SevenNet-l3i5 (machine-learned potential) gives BaMoS3 (P63/mmc) (-0.8% biaxial strain in the (11-20) plane) a cell volume per atom of 22.8 Å^3/atom.

PBE predicts that face-centered cubic Pd has a cell volume per atom of 15.5 Å^3/atom. When Pd (Fm-3m) is measured, the volume is 14.71 Å³/atom (diffraction).

PBEsol gives Nb2HfCN2 (Imm2, #44) (+1.2% uniaxial strain along [010]) a cell volume per atom of 11.1 Å^3/atom.

PBEsol predicts that ZnPd2Ti (P4/mmm, #123) has a cell volume per atom of 14.5 Å^3/atom.

PBEsol predicts that TiZr2HfO8 (I-4, #82) has a cell volume per atom of 10.9 Å^3/atom.

PBE predicts that WNbTa2O8 (C2/m, #12) (+1.2% biaxial strain in the (001) plane) has a cell volume per atom of 11.9 Å^3/atom.

EAM (force field) gives A15 Ta3Au (Pm-3n) (+0.75% biaxial strain in the (001) plane) a cell volume per atom of 19.1 Å^3/atom. In experiments on unstrained Ta3Au (Pm-3n), the volume is 17.78 Å³/atom (diffraction).

r2SCAN gives Ga2InSc3N6 (C2/c, #15) a cell volume per atom of 11.0 Å^3/atom.

r2SCAN predicts that AlIn3P3Sb (Amm2, #38) has a cell volume per atom of 26.5 Å^3/atom.

PBE predicts that rock salt NbC (Fm-3m, #225) (+0.75% biaxial strain in the (001) plane) has a cell volume per atom of 11.3 Å^3/atom. In experiments on unstrained NbC (Fm-3m), the volume is 11.16 Å³/atom (diffraction).

PBE gives CoTe (P63/mmc, #194) (-1.5% biaxial strain in the (0001) plane) a cell volume per atom of 17.2 Å^3/atom.

r2SCAN gives ZnHgSSe (Pmm2) (+3% biaxial strain in the (001) plane) a cell volume per atom of 24.7 Å^3/atom.

vdW-DF-cx gives HfN (F-43m, #216) a cell volume per atom of 14.5 Å^3/atom. Experiment gives HfN (Fm-3m) a volume of 11.53 Å³/atom (diffraction).

MACE-MPA-0 (machine-learned potential) predicts that TaMoC2 (C2/m) has a cell volume per atom of 11.0 Å^3/atom.

PBEsol predicts that cubic TlBr (Pm-3m, #221) has a cell volume per atom of 30.5 Å^3/atom. In experiments on it, the volume is 31.52 Å³/atom (diffraction).

MACE-MPA-0 (machine-learned potential) predicts that GeBiInTe4 (I-4m2, #119) (at 8 GPa) has a cell volume per atom of 28.5 Å^3/atom.

SevenNet-0 (machine-learned potential) predicts that Sr2PbO3 (Immm) has a cell volume per atom of 18.4 Å^3/atom.

rigid-ion Morse (force field) gives Ti2SiGeO8 (Imm2, #44) (-1% biaxial strain in the (001) plane) a cell volume per atom of 9.5 Å^3/atom.

GFN1-xTB (tight binding) gives GeSi2 (Cm, #8) a cell volume per atom of 22.7 Å^3/atom.

PBE gives ZrHf3C4 (P4/mmm, #123) a cell volume per atom of 12.7 Å^3/atom.

rigid-ion Morse (force field) gives Zn3Mg2O5 (R3m, #160) (-0.75% biaxial strain in the (11-20) plane) a cell volume per atom of 11.7 Å^3/atom.

PBEsol gives double perovskite TiCa2SiO6 (+4.5% biaxial strain in the (001) plane) a cell volume per atom of 10.8 Å^3/atom. In experiments on unstrained TiCa2SiO6 (Fm-3m), the volume is 10.17 Å³/atom (diffraction).

r²SCAN+D3(BJ) predicts that Sn3S2Se4 (P3m1, #156) has a cell volume per atom of 25.2 Å^3/atom.

SevenNet-l3i5+D3(BJ) (machine-learned potential) gives AlSc4N5 (I4/mmm, #139) a cell volume per atom of 10.7 Å^3/atom.

SevenNet-0 (machine-learned potential) gives TaAlO4 (C2/m, #12) (-2% biaxial strain in the (001) plane) a cell volume per atom of 11.8 Å^3/atom. Experiment gives unstrained TaAlO4 (C2/m) a volume of 11.73 Å³/atom (diffraction).

EAM (force field) predicts that CsCl-type FeTi has a cell volume per atom of 14.1 Å^3/atom. Measurements on it find a volume of 13.18 Å³/atom (diffraction).

PET-OMat-S (machine-learned potential) predicts that RuTiHf2N4 (Pmmm, #47) (at 2 GPa) has a cell volume per atom of 10.7 Å^3/atom.

MACE-MPA-0 (machine-learned potential) gives B2 AlPd (+0.5% biaxial strain in the (110) plane) a cell volume per atom of 14.4 Å^3/atom.

PBE predicts that TiHfPbCaO6 (I-4, #82) (+1% biaxial strain in the (110) plane) has a cell volume per atom of 13.0 Å^3/atom.

PBE+D3(BJ) predicts that AlCuCl2Br2 (Cm, #8) (-1% uniaxial strain along [010]) has a cell volume per atom of 23.1 Å^3/atom.

PBEsol gives Al2GaInN4 (Cm, #8) (-1% biaxial strain in the (001) plane) a cell volume per atom of 11.7 Å^3/atom.

RPBE gives Sn2O (P-3m1, #164) a cell volume per atom of 20.8 Å^3/atom.